Measurements on RbPb2Br5 (I4/mcm) find an optical gap of 3.42 eV (polarized optical absorption edge) and an optical gap of 3.36 eV (tetragonal (NH4)Pb2Br5 type, powder, 300 K, diffuse reflectance UV-Vis). With HSEsol, we obtain for RbPb2Br5 [I4/mcm, #140] a calculated least direct gap of 3.98 eV, a calculated band gap with spin-orbit coupling of 3.19 eV, a density of 5.84 g/cm³ and an energy above competing phases of -14 meV/atom.

Calculations on Na2CrReO6 [P2_1/c, #14] with r2SCAN+U yield a volume of 10.7 Å³/atom.

Calculations on K2SrTiO4 [I-4] with r2SCANh yield a calculated band gap of 4.76 eV.

With DFT (r2SCAN), we obtain for La4Cd2As5 [P-3m1, #164] a volume of 27.6 Å³/atom.

Calculations on Mn12Zn3InC4 [Im-3m, #229] with DFT (PBE) yield a density of 7.20 g/cm³, an energy above competing phases of 63 meV/atom, a cohesive energy of 4.20 eV/atom and a states at Fermi level of 0.63 per eV per atom.

With r2SCAN+rVV10, we obtain for CsYMnS3 [Cmcm, #63] a net magnetic moment of 0.00 μB/atom.

With r2SCAN+rVV10, we obtain for ZnBr2 [P6_3mc, #186] a net magnetic moment of 0.00 μB/atom.

With hybrid DFT (HSE06), we obtain for Ba4Ca5P6 [P31m, #157] a calculated least direct gap of 2.08 eV.

Calculations on KMn2P2 [I4/mmm, #139] with hybrid DFT (HSE06) yield a volume of 21.5 Å³/atom.

Calculations on MgHfPt2Sb2 [I-42d, #122] with optB86b-vdW yield a volume of 21.3 Å³/atom.

Calculations on CoThF6 [R-3, #148] with r2SCAN+U (remark: the magnetic order is undecided) yield a net magnetic moment of 0.38 μB/atom.

Experimentally, Be2(BO3)(OH) (Pbca) has a density of 2.36 g/cm³ (hambergite, printed as specific gravity). Calculations on Be2(BO3)(OH) [Pbca, #61] with r2SCAN+rVV10 yield a density of 2.41 g/cm³, an energy above competing phases of -9 meV/atom and a cohesive energy of 6.04 eV/atom.